First-principles data

Experiment gives unstrained SiC (3-layer polytype, F-43m) a highest zone-centre phonon of 795 cm⁻¹ (Raman).
Q: What does DFT-PBEsol give for 2H-SiC (+1.5% biaxial strain in the (10-10) plane) (remark: without LO-TO splitting)?
A: The highest Γ-point phonon frequency is 796 1/cm.

Task: estimate the rev-vdW-DF2 result for Hf2Se3Te (No. 156) (P3m1 order with 25% unlike pairs).
Answer: average DOS within approximately ±0.4 eV of the Fermi level 0.176 states/eV per atom

Task: estimate the DFT-PBEsol result for CaZnGe2O6 (P4/mmm).
Answer: m_e* 0.43 mₑ

Q: What does rev-vdW-DF2 give for SrSiN2 (No. 187)?
A: The ΔH_f is 0.90 eV per atom.